Calculated properties

Formula  Space group  Functional  Remark  Net moment [μB per atom]  observed
Y<sub>4</sub>B  #51  r²SCAN  the magnetic order is undecided  0.48  -
Ba<sub>2</sub>SrAl<sub>2</sub>N<sub>4</sub>  #34  r²SCAN  -  0.00  -
TiNi<sub>4</sub>P<sub>2</sub>  #136  r²SCAN  the magnetic order is undecided  0.10  -
MnTi2O6  P42/mnm  HSE  -  0.00  -
BiSbPo<sub>2</sub>Te  #11  r²SCAN+rVV10  -  0.00  -
AuGeN  #29  r²SCAN  -  0.00  -
CoRhGe  #62  GGA-PBEsol  -  0.24  -
InRuO<sub>4</sub>  #65  r²SCAN  -  0.00  -
Bi<sub>2</sub>O<sub>3</sub>  #77  r²SCAN  -  0.00  -
SbF3  Ama2  r²SCAN  -  0.00  -
defect chalcopyrite CdAl<sub>2</sub>S<sub>4</sub>  -  r²SCANh  -  0.00  -
Sr<sub>2</sub>LaFe<sub>3</sub>O<sub>9</sub>  #165  r²SCAN+U  -  0.00  -
Mg<sub>3</sub>TaO<sub>5</sub>  #11  r²SCAN  -  0.00  -
Ga2Sn2O3  P-1  r²SCAN+rVV10  -  0.00  -
Zn<sub>3</sub>O<sub>2</sub>(CO<sub>3</sub>)  #55  r²SCAN+rVV10  -  0.00  -
Ca<sub>2</sub>Fe<sub>2</sub>TaN<sub>5</sub>  #58  r²SCAN  -  0.00  -
PbTiO<sub>4</sub>  #61  r²SCAN+rVV10  -  0.00  -
Rb<sub>2</sub>TlInO<sub>4</sub>  #82  r²SCAN  -  0.00  -
As<sub>4</sub>TeO<sub>13</sub>  #74  r²SCAN  -  0.00  -
MgRu<sub>5</sub>  #5  r²SCAN  -  0.00  -
Sr<sub>2</sub>ZnSeO<sub>6</sub>  #87  r²SCAN  -  0.00  -
CuSiO  C2  r²SCAN  -  0.00  -
Fe<sub>21</sub>Ga<sub>9</sub>O<sub>40</sub>  #5  r²SCAN+U  the magnetic order is undecided  1.21  Ga0.9Fe2.1O4 (Fd-3m): saturation moment per atom 0.4371 μB (nanostructure, 4.2 K, magnetometry extrapolated to infinite field)
TaMoFe<sub>4</sub>GaGe  #123  r²SCAN  -  0.00  -